## Ag2CdSnTe4 (I-42m, #121)
HSE06 hybrid DFT results
V/N: 34.1 A^3/atom

## ordered AuIn0.5Al0.5SSe (C2, #5)
SevenNet-l3i5 (machine-learned potential) results
V/N: 25.7 A^3/atom

## Bi2In2SO5 (P1, #1)
r2SCAN meta-GGA results
V/N: 16.5 A^3/atom

## chalcopyrite AgInSe2
rev-vdW-DF2 results
V/N: 28.3 A^3/atom
experiment: volume = 27.27 Å³/atom (diffraction)

## Mn2CoGa (F-43m, #216), (001)-plane biaxial strain: +3.6%
r2SCAN meta-GGA results
V/N: 13.0 A^3/atom

## rhombohedral Ni3S2
DFT (PBEsol) results
V/N: 12.8 A^3/atom
experiment: volume = 13.60 Å³/atom (diffraction)

## CaTiZnGa (F-43m)
SCAN+rVV10 results
V/N: 19.1 A^3/atom

## ZnO (F-43m, #216), uniaxially strained by -2.4% along [001]
Tersoff (force field) results
V/N: 11.7 A^3/atom
experiment: unstrained ZnO (P63mc): volume = 11.90 Å³/atom (298 K, diffraction)

## BaAuIn3 (I4mm, #107)
r2SCAN-L results
V/N: 28.4 A^3/atom

## Ta3Sn (Pm-3n), -2.4% biaxial strain in the (001) plane
HSE12s results
V/N: 17.9 A^3/atom
experiment: unstrained Ta3Sn (Pm-3n): volume = 18.36 Å³/atom (diffraction)

## TiPdP (P-62m, #189)
DFT (PBEsol) results
V/N: 14.0 A^3/atom

## MoBiAs (C2/m, #12)
DFT (PBEsol) results
V/N: 22.0 A^3/atom